Compound, Space group, System, expt., Functional, Remark, Result
Pd2Al, Pnma, -, -, r2SCAN+D3, -, heat of formation -0.84 eV/atom
BSb, F-43m, -, -, r2SCAN+D3, -, volume 17.8 Å³/atom
kesterite Cu₂ZnGeSe₄, -, -, Cu2ZnGeSe4 (I-42m): volume 21.73 Å³/atom (diffraction), vdW-DF3-opt2, -, volume 22.1 Å³/atom
Cl1 K1 O4, "Pnma, orthorhombic", -, -, r²SCAN, -, energy of cohesion 2.99 eV/atom
O4 P1 Tb1, "I4₁/amd, tetragonal", -, -, PBE0, the highest of several in any direction, ωLO(q → 0) 1200 cm⁻¹
Cs1 I3 Sn1, "Pnma, orthorhombic", based on the r²SCAN-rVV10 crystal structure, -, HISS, it relaxed far from the starting structure, calculated Eg^dir 1.17 eV
phenakite (Be₂SiO₄), -, -, "formation enthalpy -2149.3 kJ/mol, or -3.1823 eV/atom (298.15 K)", "PET-OMat (a learned potential that was trained on PBE), at its own relaxed structure and not DFT's", -, heat of formation -2.78 eV/atom
Mn2 Ta1, "P6₃/mmc, hexagonal", -, -, OFR2, in its own antiferromagnetic order, net spin moment 0.00 Bohr magnetons per atom
rocksalt CsH, "Fm3̄m, cubic", -, bulk modulus 7.6 GPa (X-ray diffraction), r2SCAN+D4, -, bulk modulus B 10 GPa
D022 NbAl3, I4/mmm, -, -, "PET-OMATPES (a learned potential that was trained on r2SCAN), at its own relaxed structure and not DFT's", -, volume 15.8 Å³/atom
Yb2Ti2O7, Fd-3m, -, -, r2SCAN+D4, -, net spin moment 0.18 Bohr magnetons per atom
Sc5Ga3, P63/mcm, -, "a = 8.067, c = 6.036 Å (Si3Mn5 type)", optB86b-vdW, -, unit cell dimension a 8.043 angstrom; c-axis length 5.885 angstrom